Benchmark for CuAl2Cl8 (P21/c)

Volume
- expt.: 27.25 Å³/atom (diffraction)
- expt.: 26.95 Å³/atom (293 K, diffraction)
- calculated, r2SCAN+rVV10: 25.33 Å³/atom
- calculated, r2SCAN: 27.66 Å³/atom
- calculated, r2SCAN+U+rVV10: 25.3 Å³/atom